When Nb2ZrSeTe5 in P3m1, #156 (-1.2% biaxial strain in the (0001) plane) is calculated with MGGAC, the density of states within about 0.2 eV of the Fermi energy is 0.592 states/eV per atom. We ran DFT (r2SCAN) on Ir2Ni in P-3m1, #164 (+0.75% biaxial strain in the (11-20) plane) and found that its density of states within about 0.2 eV of the Fermi energy is 1.199 states/eV per atom, its Fermi velocity averaged over the Fermi surface is 4.205 10⁵ m/s, its strain energy Es is 3.038 meV/atom and its mean in-plane stress σ∥ (positive = tensile) is 4.768 GPa. When Sc2FeVO6 in R3, #146 is calculated with DFT (PBEsol) (remark: doubtful), the density of states within about 0.2 eV of the Fermi energy is 0.391 states/eV per atom, the spin polarization P close to the Fermi level is -100 % and the largest single-site spin moment (m_max) is 3.455 μ_B. When WCo7 in Fm-3m, #225 (-1% biaxial strain in the (001) plane) is calculated with hybrid DFT (HSE06), the density of states within about 0.2 eV of the Fermi energy is 0.447 states/eV per atom, the spin polarization P close to the Fermi level is 46.66 % and the largest single-site spin moment (m_max) is 1.910 μ_B. When ordered Pd2In0.5Ga2.5 in Cm, #8 (+4.5% shear strain between [010] and [100]) is calculated with AM05, the density of states within about 0.2 eV of the Fermi energy is 0.293 states/eV per atom. We ran hybrid DFT (HSE06) on Fe2Si in P-3m1, #164 (+1% biaxial strain in the (0001) plane) and found that its density of states within about 0.2 eV of the Fermi energy is 0.353 states/eV per atom, its spin polarization P close to the Fermi level is -26.44 % and its largest single-site spin moment (m_max) is 2.981 μ_B. We ran optB88-vdW on SrAuGa6 in P4/mmm, #123 and found that its density of states within about 0.2 eV of the Fermi energy is 0.325 states/eV per atom. We ran hybrid DFT (HSE06) on CaLaY2Te4 in P2/m, #10 (+0.8% uniaxial strain along [001]) and found that its density of states within about 0.2 eV of the Fermi energy is 0.450 states/eV per atom. When TiNbGa2As2 in P4mm, #99 (on the lattice of TiNbSi2As2) is calculated with DFT (r2SCAN), the density of states within about 0.2 eV of the Fermi energy is 0.426 states/eV per atom, the isotropic shear modulus μ (Hill approximation) is 76.27 GPa, the VRH Young's modulus is 197.7 GPa, the c11 is 256.8 GPa, the c12 is 146.3 GPa and the c13 is 99.62 GPa. Experimentally, Al (Fm-3m) has a shear modulus of 25 GPa, a Young's modulus of 69 GPa (bulk) and a Poisson's ratio of 0.34 (face-centered cubic). We ran DFT (r2SCAN) on alpha-Al and found that its density of states within about 0.2 eV of the Fermi energy is 0.369 states/eV per atom, its Fermi velocity averaged over the Fermi surface is 14.87 10⁵ m/s, its isotropic shear modulus μ (Hill approximation) is 40.95 GPa, its VRH Young's modulus is 107.1 GPa, its relative energy vs. the Pm-3n polymorph is -89.01 meV/atom and its Poisson's ratio from the Hill-averaged bulk and shear moduli is 0.307. When Ni5PdIn2 in I4/mmm, #139 is calculated with hybrid DFT (HSE06), the density of states within about 0.2 eV of the Fermi energy is 0.351 states/eV per atom, the spin polarization P close to the Fermi level is -17.60 % and the largest single-site spin moment (m_max) is 0.683 μ_B. We ran DFT (PBEsol) on PdPt2Si4 in R-3m, #166 and found that its density of states within about 0.2 eV of the Fermi energy is 0.332 states/eV per atom. When NaMg5 in P6/mmm, #191 (on the lattice of SrMg5) is calculated with DFT (PBEsol), the density of states within about 0.2 eV of the Fermi energy is 0.445 states/eV per atom, the isotropic shear modulus μ (Hill approximation) is 17.40 GPa, the VRH Young's modulus is 41.94 GPa, the c11 is 40.07 GPa, the c12 is 11.83 GPa and the c13 is 11.97 GPa. In the lab, CrB2 (P6/mmm) shows an ordered moment of 0.5 μB (for Cr, in a cycloidal order, by neutron scattering, on a very thin sample). When AlB2-type CrB2 (-1% biaxial strain in the (0001) plane) is calculated with DFT (LDA), the density of states within about 0.2 eV of the Fermi energy is 0.833 states/eV per atom, the Fermi velocity averaged over the Fermi surface is 2.875 10⁵ m/s, the spin polarization P close to the Fermi level is 37.39 % and the largest single-site spin moment (m_max) is 0.363 μ_B. We ran PBEsol+D3(BJ) on MgCdHg2S4 in P4mm and found that its density of states within about 0.2 eV of the Fermi energy is 0.248 states/eV per atom. When YCu2Sn2 in P4/nmm (-2% biaxial strain in the (001) plane) is calculated with rMS-RPBEl, the density of states within about 0.2 eV of the Fermi energy is 0.329 states/eV per atom.